Simulation summary

Calculations on ScVO4 (Cmcm) with PET-MAD-S 1.6+D3(BJ) (machine-learned potential) (remark: without LO-TO splitting) yield a highest zone-center phonon frequency of 917 cm-1. In the lab, ScVO4 (I41/a) shows a highest zone-centre phonon of 826.1 cm⁻¹ (powder, Raman). With HSE, we obtain for CaTl2GeSe4 (I-42m) a formation energy of -0.82 eV/atom. With PET-OMat-S (machine-learned potential), we obtain for SnGe3Si2N8 (R-3m) a lowest optical phonon at the zone centre (negative if imaginary) of 118.3 cm⁻¹, a mean lattice thermal conductivity at 300 K of 21.26 W/(m K), a lattice thermal conductivity across the c axis at 300 K of 19.65 W/(m K), a lattice thermal conductivity along the c axis at 300 K of 24.49 W/(m K) and a mean lattice thermal conductivity at 300 K with a single isotope of each element of 22.39 W/(m K). With DFT-LDA, we obtain for CaCdAl8O14 (C2) an energy of mixing from CaAl4O7 and CdAl4O7 in the C2/c structure of 1.570 meV/atom. With r²SCAN, we obtain for the hafnium nitride Hf3N2 (R3m) a density of states within about 0.2 eV of the Fermi level of 0.530 states/eV per atom, a Drude plasma energy (mean over directions) of 3.241 eV, a Drude plasma energy (in the basal plane) of 2.950 eV, a Drude plasma energy (along c) of 3.756 eV, a resistivity times mean free path, ρλ (mean over directions) of 17.65 10⁻¹⁶ Ω m² and a resistivity times mean free path, ρλ (in the basal plane) of 22.29 10⁻¹⁶ Ω m². With SCAN+rVV10, we obtain for PdSnSeS2 (C2/m) a hole mass (harmonic mean over directions) of 0.986 m_e. Calculations on GaAl4N3As2 (R3m) with HSE yield a computed band gap of 0.00 eV. Calculations on the lanthanum yttrium iron carbide LaY3Fe4C4 (I4mm) with HISS yield a volume of 15.4 Å³/atom. With Stillinger-Weber (force field), we obtain for CdHg5Se2Te4 (Cm) a lowest optical phonon at the zone centre (negative if imaginary) of 38.30 cm⁻¹. Calculations on the indium gallium antimonide In2Ga5Sb7 (R3m) with HSE yield a computed band gap of 0.31 eV. Calculations on the lithium yttrium lutetium arsenide Li6YLuAs4 (C2/m) with rSCAN (remark: doubtful: it includes the strain energy of another functional's geometry) yield a formation energy of -1.13 eV/atom. Calculations on ScInBiO2 (I4mm) (+1.2% biaxial strain in the (001) plane) with vdW-DF yield a density of states within about 0.2 eV of the Fermi level of 0.234 states/eV per atom. With GGA-PBEsol, we obtain for the calcium magnesium oxide CaMgO2 (Pmmn) a computed band gap of 4.26 eV. Calculations on BaAg2Te2 (I4/mmm) with PET-OMAD-S (machine-learned potential) (remark: without LO-TO splitting) yield a highest zone-center phonon frequency of 125 cm-1. Calculations on CaN2Cl2 (C2/m) ((001) in-plane biaxial strain of +2.4%) with GW (G0W0@PBEsol) yield a computed band gap of 9.34 eV. Calculations on GePb4C (Cm) with HSE (remark: without LO-TO splitting) yield a highest zone-center phonon frequency of 629 cm-1. Calculations on Ta2WRu2 (I4mm) with HSE (remark: doubtful: it includes the strain energy of another functional's geometry) yield a formation energy of -0.18 eV/atom. With r²SCAN, we obtain for intermetallic CdInGa4 (I-4m2) a density of states within about 0.4 eV of the Fermi level of 0.355 states/eV per atom and a highest zone-centre vibration of the computed cell of 207.4 cm⁻¹. With HSE, we obtain for Ag2SiTeO6 (R3) (remark: without LO-TO splitting) a highest zone-center phonon frequency of 748 cm-1. With GGA-PBEsol, we obtain for the potassium silver fluoride KAgF6 (R-3m) (at p = 4.5 GPa) a lowest optical phonon at the zone centre (negative if imaginary) of -75.83 cm⁻¹, a mean electronic relative permittivity of 3.631 and a long-wavelength refractive index (mean over directions) of 1.905. Calculations on Y6O (P-31m) (on the lattice of Sc6O) with HSE12 yield a computed band gap of 0.00 eV. With r²SCAN, we obtain for CsCaBr2Cl (Cmmm) a mean electron effective mass of 0.68 m_e. With GGA-PBEsol, we obtain for ordered In0.75Al0.25P (R3m) a volume of 24.1 Å³/atom. Calculations on intermetallic Hf2Ti2Al3 (P6/mmm) with r²SCAN yield a phonon-limited resistivity at 300 K of 23.8 μΩ cm. With SOGGA, we obtain for ZnIn2SiN4 (I-42m) (using the ZnIn2GeN4 cell parameters) (remark: without LO-TO splitting) a highest zone-center phonon frequency of 725 cm-1. With GGA-PBEsol, we obtain for intermetallic WIr2Rh (Cmcm) a longitudinal speed of sound in a polycrystal of 5.633 km/s, a transverse speed of sound in a polycrystal of 3.143 km/s and an elastic Debye temperature of 430.8 K. Calculations on the calcium magnesium palladium silicide CaMgPd2Si2 (P-3m1) with r²SCAN yield a phonon-limited resistivity at 300 K of 17.6 μΩ cm. With r²SCAN, we obtain for the vanadium palladium silicide VPdSi (P63/mmc) a computed band gap of 0.00 eV. Calculations on ordered Ga0.8Al0.2Sb (I-4m2) with TASK yield a mean electron effective mass of 0.06 m_e. With GGA-PBEsol, we obtain for CaCN2 (R-3m) a highest zone-centre vibration of the computed cell of 2074 cm⁻¹. Calculations on intermetallic Ti3NbAl4 (Pm) with r²SCAN yield a mean distance from Ti to its 12 nearest neighbours of 2.860 Å and a mean distance from Nb to its 12 nearest neighbours of 2.859 Å. With LAK, we obtain for the cesium indium bromide CsInBr2 (R-3m) a volume of 43.7 Å³/atom.